DFT results

When AuP₂ [P2₁/c, no. 14] is calculated with PET-MAD-S 1.6 (machine-learned potential), the volume is 19.1 Å³/atom.
When MgZn₅Te₆ [P3m1, no. 156] is calculated with GGA-PBEsol, the volume is 28.8 Å³/atom.
In experiments on BaAu2In2 (Pnma), the volume is 25.51 Å³/atom (293 K, diffraction). We ran r2SCAN meta-GGA on BaAu2In2 [I4/mmm] and found that its volume is 26.2 Å³/atom.
We ran HSE12s on HfZr₂N [C2, no. 5] and found that its volume is 17.9 Å³/atom.
We ran SOGGA on WCu2Ni [Pmmm] and found that its volume is 12.1 Å³/atom.
We ran r2SCAN meta-GGA on Sc₃Zr₂TiCo₆ [Cmmm, no. 65] ((001) in-plane biaxial strain of +1.2%) (remark: doubtful) and found that its volume is 15.8 Å³/atom.
Experiment gives unstrained SiC (P3m1) a volume of 10.34 Å³/atom (diffraction). We ran GGA-PBEsol on 21R-silicon carbide (+2.4% [1-100] uniaxial strain) and found that its volume is 10.5 Å³/atom.
We ran GGA-PBEsol on Mn5Sn [Cmmm] and found that its volume is 12.3 Å³/atom.
Experiment gives unstrained TiC (Fm-3m) a volume of 10.13 Å³/atom (diffraction). We ran GGA-PBEsol on rock-salt TiC [Fm-3m] (+1.5% uniaxial strain along [110]) and found that its volume is 10.0 Å³/atom.
When ordered W₀.₆Mo₀.₄C [P-6m2, no. 187] is calculated with SevenNet-0 (machine-learned potential), the volume is 10.5 Å³/atom.
Experimentally, unstrained Ta3Au (Pm-3n) has a volume of 17.78 Å³/atom (diffraction). We ran HSE06 hybrid DFT on A15 Ta₃Au [Pm-3n, no. 223] ((001) in-plane biaxial strain of +1%) and found that its volume is 18.0 Å³/atom.
We ran GFN1-xTB (tight binding) on ordered GaP₀.₈Sb₀.₂ [R3m, no. 160] and found that its volume is 23.7 Å³/atom.
When W₂RuCu [Cmmm, no. 65] is calculated with rSCAN, the volume is 14.1 Å³/atom.
When MgZn₂S₃ [P3m1, no. 156] ((0001) in-plane biaxial strain of +1%) is calculated with GGA-PBEsol, the volume is 20.5 Å³/atom.
Experimentally, CoPt (P4/mmm) has a volume of 13.34 Å³/atom (diffraction). When fct CoPt is calculated with r2SCAN meta-GGA, the volume is 13.3 Å³/atom.
When Cu₂HgPbS₄ [I-42m, no. 121] (at p = 3 GPa) is calculated with HSE06 hybrid DFT, the volume is 21.3 Å³/atom.
We ran r2SCAN meta-GGA on Nb₂VRh [P4/mmm, no. 123] ((001) in-plane biaxial strain of +4.5%) and found that its volume is 16.5 Å³/atom.
When unstrained LiSO3F (C2/m) is measured, the volume is 13.50 Å³/atom (diffraction). We ran rVV10 on lithium fluorosulfonate (LiSO₃F) [C2/m, no. 12] ((001) in-plane biaxial strain of +1.5%) and found that its volume is 12.9 Å³/atom.
We ran SevenNet-l3i5 (machine-learned potential) on LaNi₂AsN [Cmcm, no. 63] and found that its volume is 14.8 Å³/atom.
When LaHS2 [P21/m] (-3% uniaxial strain along [100]) is calculated with HISS, the volume is 22.1 Å³/atom.
When Pt4Ta3Nb [I4/mmm] is calculated with PET-MAD-S 1.6 (machine-learned potential), the volume is 16.2 Å³/atom.
When LaZrCo₂Ge₂ [P-3m1, no. 164] is calculated with r2SCAN meta-GGA, the volume is 18.4 Å³/atom.
When SrMg2PtCd [I4mm] is calculated with OFR2, the volume is 23.8 Å³/atom.
We ran SevenNet-0 (machine-learned potential) on BaLaAu₂Sn₂ [P-3m1, no. 164] (+1% [0001] uniaxial strain) and found that its volume is 29.6 Å³/atom.
When Mg₅ZnO₆ [R32, no. 155] ((0001) in-plane biaxial strain of +0.5%) is calculated with GGA-PBEsol, the volume is 11.2 Å³/atom.
We ran GGA-PBEsol on Nb₂TaMo₃ [Cmm2, no. 35] and found that its volume is 16.4 Å³/atom.
When Al₂B₃P₄Sb [R3m, no. 160] is calculated with r2SCANh, the volume is 16.3 Å³/atom.
Measurements on VNi3 (I4/mmm) find a volume of 11.14 Å³/atom (diffraction). We ran HSEsol on D022 VNi₃ [I4/mmm, no. 139] and found that its volume is 10.5 Å³/atom.
When SrCoRuGe₂ [I-4m2, no. 119] is calculated with r2SCAN meta-GGA, the volume is 18.4 Å³/atom.
We ran GGA-PBEsol on Ga₃B₂As₅ [R3m, no. 160] and found that its volume is 18.9 Å³/atom.
When Li2Be2PBi [P4mm] is calculated with PET-OMat-S (machine-learned potential), the volume is 16.1 Å³/atom.
We ran rVV10 on Hg₃As₂Cl₂ [P-1, no. 2] and found that its volume is 29.6 Å³/atom.